Calculated properties

Sb6O8S (R-3) was studied in DFT-PBEsol, where its average volume per atom equals 17 Å3/atom.

Within DD-r2SCANH, SrAl4O7 (C2/c, no. 15) is found to have a theoretical lowest direct band-gap energy E_dir of 7.747 eV. Experiment gives SrAl4O7 (C2/c) an optical gap of 5.11 eV (powder, doped with 15% Dy3+, combustion synthesis, UV absorption).

Within SCAN, Ga3Al2AsSb4 (R3m, no. 160) (-2.4% uniaxial strain parallel to [0001]) is found to have an electronic density of states near the Fermi level (within about 0.2 eV) of 0.045 states/eV per atom.

Within DFT (LDA), Mg2Ge (P4/nmm, no. 129) (remark: doubtful: it includes the strain energy of another functional's geometry) is found to have a formation energy from the elements of -0.2 eV per atom. In experiments on Mg2Ge (cubic, Fm-3m), the formation enthalpy is -115.2 kJ/mol (298 K).

PdPt5Cu2 (I4/mmm, no. 139) was studied in DFT-PBEsol, where its formation energy from the elements equals -0.1 eV per atom.

Within DFT-PBEsol, Cs2SnF3Br (I4mm, no. 107) (remark: without LO-TO splitting) is found to have a highest-frequency Γ mode without LO–TO splitting of 439 cm⁻¹.

Within vdW-DF3-opt1, delafossite ScCuO2 (R-3m, no. 166) is found to have an average volume per atom of 13 Å3/atom. In experiments on it, the volume is 12.75 Å³/atom (diffraction).

Ca3GeO5 (P-43m, no. 215) was studied in DFT-HSE06, where its theoretical lowest direct band-gap energy E_dir equals 4.161 eV and its harmonic average of the effective mass of holes over crystal directions equals 2.089 m_e.

Within optPBE-vdW, RbNiAsF6 (P3, no. 143) (in the unit cell of RbNiSbF6) is found to have a highest spin moment of any atom of 1.661 μB.

Within Stillinger-Weber (force field), Cd4ZnTe5 (I-4m2) is found to have a lowest optical-branch frequency at the BZ center (negative for an imaginary mode) of 37.96 cm⁻¹.

In3Al2As4Sb (R3m, no. 160) (in the unit cell of Ga3Al2As4Sb) was studied in HSE03, where its theoretical lowest direct band-gap energy E_dir equals 0.531 eV.

Within optB88-vdW, SrPtO3 (Cmcm) is found to have an average volume per atom of 13 Å3/atom.

Cs4TlI5 (I4, no. 79) was studied in DFT-PBEsol, where its bulk modulus K equals 10 GPa.

Within DFT-HSE06, CsS (Immm, no. 71) is found to have an average volume per atom of 43 Å3/atom. When it is measured, the volume is 43.97 Å³/atom (diffraction).

VCrC (P3m1) (on the lattice of HfCrC) was studied in MACE-MPA-0 (machine-learned potential) (remark: without LO-TO splitting), where its highest-frequency Γ mode without LO–TO splitting equals 523 cm⁻¹.

TiCu3Ga4 (P4/mmm) was studied in DFT-PBEsol, where its electronic density of states near the Fermi level (within about 0.2 eV) equals 0.510 states/eV per atom, its G_VRH equals 37.19 GPa, its modulus of elasticity (Hill average) equals 101.5 GPa, its elastic stiffness coefficient c11 equals 187.3 GPa, its elastic stiffness coefficient c12 equals 74.49 GPa and its elastic stiffness coefficient c13 equals 113.2 GPa.

Bi12SnO20 (I23) was studied in DFT-HSE06, where its average volume per atom equals 16 Å3/atom.

Cd2Hg3SSeTe3 (Cm) was studied in vdW-DF-cx, where its average volume per atom equals 31 Å3/atom.

CaSeO4 (Pmn21, no. 31) was studied in HSE06+BSE, where its ground-state direct-exciton binding energy equals 2.388 eV, its energy of the lowest optically active exciton equals 5.086 eV and its index of refraction at 589 nm (excitons included) equals 1.762.

Ga2Se2Te (R-3m, no. 166) (in the unit cell of Sb2Se2Te) was studied in sX-LDA, where its theoretical VBM–CBM gap equals 0.0 eV.

Within DFT-PBEsol, LiSrAs (P-6m2, no. 187) is found to have a harmonic average of the effective mass of holes over crystal directions of 0.504 m_e, a G_VRH of 28.91 GPa, a modulus of elasticity (Hill average) of 70.22 GPa, an elastic stiffness coefficient c11 of 95.20 GPa and an elastic stiffness coefficient c12 of 23.93 GPa.

Within GAM, LiInTe2 (P-3m1) is found to have a G_VRH of 5.35 GPa, a modulus of elasticity (Hill average) of 14.95 GPa, an elastic stiffness coefficient c11 of 44.35 GPa, an elastic stiffness coefficient c12 of 25.27 GPa and an elastic stiffness coefficient c13 of 10.79 GPa.

In2Al4P3Sb3 (P3m1) was studied in rMGGAC, where its conduction-band effective mass equals 0.21 m_e.

Within DFT-r2SCAN, CuAl3P2Se2 (P-4m2, no. 115) is found to have a Debye temperature from elastic constants of 394.3 K.